First-principles data

When ZnTe in P63/mmc (at 1 GPa) is calculated with PET-OMat-S (machine-learned potential), the mean atomic volume is 23.8 Å^3/atom. When ZnTe (F-43m) at ambient pressure is measured, the volume is 28.22 Å³/atom (diffraction).
We ran GGA-PBE on Cd2Zn in I4/mcm and found that its mean atomic volume is 20.4 Å^3/atom.
When NbTaLaYO8 in P2 is calculated with r²SCAN, the mean atomic volume is 13.0 Å^3/atom.
We ran GFN1-xTB (tight binding) on ScB3N4 in Imm2 (at 3 GPa) and found that its mean atomic volume is 8.5 Å^3/atom.
We ran GGA-PBEsol on Ge5C3 in P3m1 and found that its mean atomic volume is 15.4 Å^3/atom.
When BaSrRu2O6 in Amm2 is calculated with GGA-PBE, the mean atomic volume is 12.9 Å^3/atom.
We ran GGA-PBE on rock-salt LaAs and found that its mean atomic volume is 29.7 Å^3/atom. As measured, it has a volume of 29.09 Å³/atom (diffraction).
We ran Stillinger-Weber (force field) on Cd2SeTe in R3m (+1% biaxial strain in the (0001) plane) and found that its mean atomic volume is 31.1 Å^3/atom.
When CaBaO2 in R-3m is calculated with AM05, the mean atomic volume is 25.1 Å^3/atom.
When Ba2SbF in P4/mmm is calculated with SevenNet-0 (machine-learned potential), the mean atomic volume is 36.2 Å^3/atom.
We ran GGA-PBE on SnTi2O6 in C2 and found that its mean atomic volume is 19.8 Å^3/atom.
When In6Se5S in Cm is calculated with r2SCAN+D3(BJ), the mean atomic volume is 29.1 Å^3/atom.
When AlCu4Co3 in P3m1 is calculated with GGA-PBEsol, the mean atomic volume is 11.4 Å^3/atom.
We ran optB88-vdW on β-BiI (-0.5% biaxial strain in the (100) plane) and found that its mean atomic volume is 41.2 Å^3/atom. In experiments on unstrained BiI (C2/m), the volume is 39.78 Å³/atom (diffraction).
We ran GGA-PBE on Cu3SbSe4 in R3m (at 3 GPa) and found that its mean atomic volume is 22.4 Å^3/atom. Experimentally, Cu3SbSe4 (I-42m) at ambient pressure has a volume of 22.59 Å³/atom (diffraction).
We ran vdW-DF-C09 on GeScSbSe4 in R3m and found that its mean atomic volume is 24.3 Å^3/atom.
We ran GGA-PBE on Ti3C2Si in P63/mmc and found that its mean atomic volume is 12.1 Å^3/atom. In experiments on it, the volume is 11.89 Å³/atom (diffraction).
We ran PET-OMat-S (machine-learned potential) on GaIn5Sb6 in Pm and found that its mean atomic volume is 35.4 Å^3/atom.
When SnMg4SiO8 in F-43m is calculated with SCAN, the mean atomic volume is 10.3 Å^3/atom.
We ran GGA-PBE on Co6SrSi6 in Ibam and found that its mean atomic volume is 13.0 Å^3/atom.
We ran GGA-PBE on Al3Ga2As5 in I-4m2 and found that its mean atomic volume is 23.6 Å^3/atom.
When ZnSiN2 in P-6m2 is calculated with vdW-DF-cx, the mean atomic volume is 11.5 Å^3/atom.
We ran RPBE on hexagonal diamond (C) (-0.8% biaxial strain in the (0001) plane) and found that its mean atomic volume is 5.7 Å^3/atom. Measurements on unstrained C (P63/mmc) find a volume of 5.66 Å³/atom (diffraction).
When Ga2InAlP3As in Ima2 is calculated with GGA-PBEsol, the mean atomic volume is 22.0 Å^3/atom.
We ran PET-MAD-S 1.6 (machine-learned potential) on TaNb2N3 in Amm2 (-0.75% uniaxial strain along [100]) and found that its mean atomic volume is 10.8 Å^3/atom.
We ran BLYP on rutile SnO2 in P42/mnm and found that its mean atomic volume is 13.4 Å^3/atom. When SnO2 (P42/mnm) is measured, the volume is 11.92 Å³/atom (diffraction).
We ran GGA-PBE on Ti2CGe MAX phase in P63/mmc and found that its mean atomic volume is 13.4 Å^3/atom.
We ran GGA-PBEsol on MoZnSr2O6 in Fm-3m and found that its mean atomic volume is 12.4 Å^3/atom. Experiment gives MoZnSr2O6 (I4/m) a volume of 12.46 Å³/atom (diffraction).
When willemite-II Si3N4 in I-43d (at 16 GPa) is calculated with PW91, the mean atomic volume is 9.3 Å^3/atom. As measured, Si3N4 (P63/m) at ambient pressure has a volume of 10.40 Å³/atom (295 K, diffraction).
When B2 AlRu (-1.2% biaxial strain in the (001) plane) is calculated with MACE-MPA-0 (machine-learned potential), the mean atomic volume is 13.4 Å^3/atom. In the lab, unstrained AlRu (Pm-3m) shows a volume of 13.39 Å³/atom (diffraction).
When NiZnSn8 in C222 (+0.75% biaxial strain in the (100) plane) is calculated with PET-MAD-S 1.6 (machine-learned potential), the mean atomic volume is 24.3 Å^3/atom.
When chalcopyrite CuAlS2 in I-42d is calculated with PW91, the mean atomic volume is 19.1 Å^3/atom. Experimentally, it has a volume of 18.38 Å³/atom (diffraction).